At the r2SCAN+rVV10 level, corundum-type In2O3 (R-3c) shows an atomic volume of 12.6 A^3/atom. Experiment gives it a volume of 12.61 Å³/atom (diffraction).